Computed values

Formula & Space group & Case & Theory & Remark & Result & experiment \\
\hline
Rb$_2$AgBr$_3$Cl & Amm2 & - & MACE-MPA-0 (machine-learned potential) & - & G$_{Hill}$ 5.33 GPa; Hill Young's modulus E$_H$ 13.16 GPa; Poisson's ratio (Hill) 0.234; polycrystalline longitudinal sound velocity 2.163 km s⁻¹; aggregate shear-wave velocity V$_S$ 1.275 km s⁻¹; Debye temperature from elastic constants 123.0 K & - \\
Ni$_2$AgAu & P2/m & - & EAM (force field) & - & G$_{Hill}$ 37.13 GPa; Hill Young's modulus E$_H$ 102.4 GPa; Poisson's ratio (Hill) 0.379; polycrystalline longitudinal sound velocity 3.950 km s⁻¹; aggregate shear-wave velocity V$_S$ 1.745 km s⁻¹; Debye temperature from elastic constants 241.2 K & - \\
CsMgAuTe$_2$ & Cmme & - & PBEsol & - & G$_{Hill}$ 7.53 GPa; Hill Young's modulus E$_H$ 19.78 GPa; Poisson's ratio (Hill) 0.313; polycrystalline longitudinal sound velocity 2.170 km s⁻¹; aggregate shear-wave velocity V$_S$ 1.131 km s⁻¹ & - \\
Zn$_5$S$_3$Te$_2$ & Imm2 & - & PET-OMat-S (machine-learned potential) & - & G$_{Hill}$ 28.27 GPa; Hill Young's modulus E$_H$ 72.07 GPa; Poisson's ratio (Hill) 0.275; polycrystalline longitudinal sound velocity 4.368 km s⁻¹; aggregate shear-wave velocity V$_S$ 2.434 km s⁻¹; Debye temperature from elastic constants 281.3 K & - \\
Cs$_3$K$_2$AgSb$_2$ & R$\bar{3}$m & - & PET-OMAD-S (machine-learned potential) & - & G$_{Hill}$ 8.26 GPa; Hill Young's modulus E$_H$ 20.78 GPa; C$_{11}$ 28.66 GPa; C$_{12}$ 9.61 GPa; C$_{13}$ 5.38 GPa; C$_{33}$ 30.75 GPa & - \\
Sc$_2$CF$_2$ & R$\bar{3}$m & - & vdW-DF2 & - & G$_{Hill}$ 35.22 GPa; Hill Young's modulus E$_H$ 88.55 GPa; C$_{11}$ 224.3 GPa; C$_{12}$ 55.34 GPa; C$_{13}$ 16.18 GPa & - \\
Ta$_2$TiMo$_3$ & P4/mmm & - & PET-OMat-S (machine-learned potential) & - & G$_{Hill}$ 29.12 GPa; Hill Young's modulus E$_H$ 83.27 GPa; C$_{11}$ 294.0 GPa; C$_{12}$ 150.7 GPa; C$_{13}$ 150.8 GPa; C$_{33}$ 287.7 GPa & - \\
ZnCAs$_2$ & R$\bar{3}$m & - & PET-MAD-S 1.6 (machine-learned potential) & - & G$_{Hill}$ 16.02 GPa; Hill Young's modulus E$_H$ 43.03 GPa; C$_{11}$ 51.67 GPa; C$_{12}$ 24.40 GPa; C$_{13}$ 34.52 GPa; C$_{33}$ 189.1 GPa & - \\
monoclinic RuP$_4$ & - & - & PBEsol & - & G$_{Hill}$ 108.1 GPa; Hill Young's modulus E$_H$ 266.0 GPa; Poisson's ratio (Hill) 0.231; polycrystalline longitudinal sound velocity 7.921 km s⁻¹; aggregate shear-wave velocity V$_S$ 4.686 km s⁻¹ & - \\
Cs$_3$RbN$_6$Br$_2$ & P4 & - & PBEsol & - & G$_{Hill}$ 8.61 GPa; Hill Young's modulus E$_H$ 22.00 GPa; C$_{11}$ 28.71 GPa; C$_{12}$ 12.91 GPa; C$_{13}$ 9.10 GPa & - \\
W$_2$Mo$_4$CoRu$_3$ & Amm2 & - & SevenNet-l3i5 (machine-learned potential) & - & G$_{Hill}$ 75.35 GPa; Hill Young's modulus E$_H$ 207.6 GPa; maximum zone-centre phonon frequency ω$_{max}$ of the modelled cell 216.4 1/cm; Poisson's ratio (Hill) 0.378; polycrystalline longitudinal sound velocity 5.556 km s⁻¹; aggregate shear-wave velocity V$_S$ 2.463 km s⁻¹ & - \\
Ge5SSe2Te2 & R3m & - & PBEsol & - & G$_{Hill}$ 27.89 GPa; Hill Young's modulus E$_H$ 69.89 GPa; C$_{11}$ 112.4 GPa; C$_{12}$ 25.61 GPa; C$_{13}$ 28.64 GPa & - \\
Mg$_2$Sc$_2$Au$_2$AgZn & P$\bar{4}$m2 & - & PET-MAD-S 1.6 (machine-learned potential) & - & G$_{Hill}$ 28.16 GPa; Hill Young's modulus E$_H$ 75.45 GPa; C$_{11}$ 128.6 GPa; C$_{12}$ 36.29 GPa; C$_{13}$ 69.76 GPa; C$_{33}$ 96.71 GPa & - \\
RbCdSb & P6$_3$/mmc & - & PBEsol & - & G$_{Hill}$ 15.02 GPa; Hill Young's modulus E$_H$ 37.08 GPa; C$_{11}$ 69.86 GPa; C$_{12}$ 27.55 GPa; C$_{13}$ 7.69 GPa; C$_{33}$ 23.18 GPa & - \\
Pd4Te3Se5 & P3m1 & - & PET-OMAD-S (machine-learned potential) & - & G$_{Hill}$ 22.14 GPa; Hill Young's modulus E$_H$ 60.08 GPa; maximum zone-centre phonon frequency ω$_{max}$ of the modelled cell 208.5 1/cm; energy relative to the composition-weighted average of PdTe$_2$ and PdSe$_2$ in their P$\bar{3}$m1 forms 1.734 meV/atom; Poisson's ratio (Hill) 0.357; polycrystalline longitudinal sound velocity 3.529 km s⁻¹ & - \\
Cs$_2$Na$_2$HgP$_2$ & R$\bar{3}$m & - & PET-OMat-S+D3(BJ) (machine-learned potential) & - & G$_{Hill}$ 3.84 GPa; Hill Young's modulus E$_H$ 10.55 GPa; C$_{11}$ 25.59 GPa; C$_{12}$ 8.47 GPa; C$_{13}$ 11.45 GPa; C$_{33}$ 14.57 GPa & - \\
Hf3Ru2Cu & P4/mmm & - & SevenNet-l3i5 (machine-learned potential) & - & G$_{Hill}$ 34.01 GPa; Hill Young's modulus E$_H$ 95.30 GPa; C$_{11}$ 206.0 GPa; C$_{12}$ 140.1 GPa; C$_{13}$ 138.6 GPa; C$_{33}$ 200.2 GPa & - \\
ZnCd$_3$P$_8$ & P1 & - & PBEsol & - & G$_{Hill}$ 32.48 GPa; Hill Young's modulus E$_H$ 83.71 GPa; maximum zone-centre phonon frequency ω$_{max}$ of the modelled cell 464.7 1/cm; energy relative to the composition-weighted average of CdP$_2$ and ZnP$_2$ in their Pna21 forms 9.645 meV/atom; Poisson's ratio (Hill) 0.289; polycrystalline longitudinal sound velocity 5.157 km s⁻¹ & - \\
SnGeSSe & R3m & - & MACE-MPA-0 (machine-learned potential) & - & G$_{Hill}$ 13.42 GPa; Hill Young's modulus E$_H$ 35.20 GPa; C$_{11}$ 67.81 GPa; C$_{12}$ 23.86 GPa; C$_{13}$ 24.71 GPa; C$_{33}$ 28.12 GPa & - \\
Zn2HfO4 & Cmmm & - & PBEsol & - & G$_{Hill}$ 53.62 GPa; Hill Young's modulus E$_H$ 145.6 GPa; Poisson's ratio (Hill) 0.358; polycrystalline longitudinal sound velocity 5.674 km s⁻¹; aggregate shear-wave velocity V$_S$ 2.671 km s⁻¹ & - \\
RbAlTe2 & C2/c & - & SevenNet-l3i5 (machine-learned potential) & - & G$_{Hill}$ 4.02 GPa; Hill Young's modulus E$_H$ 10.49 GPa; Poisson's ratio (Hill) 0.305; polycrystalline longitudinal sound velocity 1.962 km s⁻¹; aggregate shear-wave velocity V$_S$ 1.039 km s⁻¹; Debye temperature from elastic constants 100.2 K & - \\
SiGe & Pnnm & - & PBEsol & - & G$_{Hill}$ 56.30 GPa; Hill Young's modulus E$_H$ 137.3 GPa; Poisson's ratio (Hill) 0.219; Vickers hardness (empirical model) 8.501 GPa; polycrystalline longitudinal sound velocity 6.304 km s⁻¹ & - \\
Ta$_2$HfMoP$_4$ & P3m1 & - & PET-MAD-S 1.6 (machine-learned potential) & - & G$_{Hill}$ 108.8 GPa; Hill Young's modulus E$_H$ 265.2 GPa; C$_{11}$ 248.9 GPa; C$_{12}$ 74.60 GPa; C$_{13}$ 117.0 GPa; C$_{33}$ 334.3 GPa & - \\
CsRb2Ir3Te6 & Cm & - & MACE-MPA-0 (machine-learned potential) & - & G$_{Hill}$ 22.71 GPa; Hill Young's modulus E$_H$ 58.36 GPa; Poisson's ratio (Hill) 0.285; polycrystalline longitudinal sound velocity 3.179 km s⁻¹; aggregate shear-wave velocity V$_S$ 1.743 km s⁻¹; Debye temperature from elastic constants 185.2 K & - \\
Cs2K2OI2 & I4/mmm & - & MACE-MPA-0 (machine-learned potential) & - & G$_{Hill}$ 5.29 GPa; Hill Young's modulus E$_H$ 13.67 GPa; C$_{11}$ 22.75 GPa; C$_{12}$ 9.78 GPa; C$_{13}$ 4.12 GPa; C$_{33}$ 19.21 GPa & - \\
cubic BaF$_2$ & Fm$\bar{3}$m & fluorite (C1) input geometry & PBEsol & - & G$_{Hill}$ 25.92 GPa; Hill Young's modulus E$_H$ 68.32 GPa; C$_{11}$ 96.65 GPa; C$_{12}$ 45.52 GPa; C$_{44}$ 26.16 GPa & shear modulus 25 GPa (cubic, 293 K, polycrystal average from single-crystal data), Young's modulus 65 GPa (cubic, polycrystal, 293 K), C11 89.1 GPa (300 K), C12 40 GPa (single crystal, 300 K, adiabatic), C44 25.68 GPa (single crystal, 298 K) \\
Hf$_3$Pt$_2$SSe$_9$ & P3m1 & - & rVV10 & - & G$_{Hill}$ 24.26 GPa; Hill Young's modulus E$_H$ 60.29 GPa; C$_{11}$ 124.2 GPa; C$_{12}$ 31.60 GPa; C$_{13}$ 16.14 GPa; C$_{33}$ 37.65 GPa & - \\
B$_3$AlP$_2$Sb$_2$ & P3m1 & - & MACE-MPA-0 (machine-learned potential) & - & G$_{Hill}$ 40.13 GPa; Hill Young's modulus E$_H$ 105.6 GPa; C$_{11}$ 142.0 GPa; C$_{12}$ 68.87 GPa; C$_{13}$ 59.96 GPa; C$_{33}$ 208.3 GPa & - \\
MgPb$_3$S$_3$Se & R3m & - & PET-MAD-S 1.6 (machine-learned potential) & - & G$_{Hill}$ 27.76 GPa; Hill Young's modulus E$_H$ 71.85 GPa; C$_{11}$ 85.11 GPa; C$_{12}$ 39.36 GPa; C$_{13}$ 45.04 GPa; C$_{33}$ 95.74 GPa & - \\
cubic KTaO$_3$ & - & Pm-3m starting model & PET-OMAD-S (machine-learned potential) & - & G$_{Hill}$ 119.9 GPa; Hill Young's modulus E$_H$ 297.9 GPa; C$_{11}$ 428.9 GPa; C$_{12}$ 74.64 GPa; C$_{44}$ 91.88 GPa; Poisson's ratio (Hill) 0.242 & shear modulus 124 GPa, Young's modulus 316 GPa, C11 434.4 GPa (cubic perovskite, single crystal, Brillouin scattering), C12 103 GPa (cubic, single crystal, 298 K), C44 109 GPa (cubic, single crystal, 298 K), Poisson's ratio 0.27 \\
Mg3Sc4Cu & P4/mmm & - & SevenNet-0 (machine-learned potential) & doubtful: it relaxed to a cell whose proportions differ from the given one's by over 8% & G$_{Hill}$ 15.71 GPa; Hill Young's modulus E$_H$ 43.40 GPa; C$_{11}$ 80.84 GPa; C$_{12}$ 58.85 GPa; C$_{13}$ 55.22 GPa; C$_{33}$ 61.00 GPa & - \\
MgLu$_2$SiO$_6$ & R$\bar{3}$ & - & PBEsol & - & G$_{Hill}$ 75.22 GPa; Hill Young's modulus E$_H$ 194.2 GPa; C$_{11}$ 318.8 GPa; C$_{12}$ 125.1 GPa; C$_{13}$ 54.39 GPa; C$_{33}$ 296.8 GPa & - \\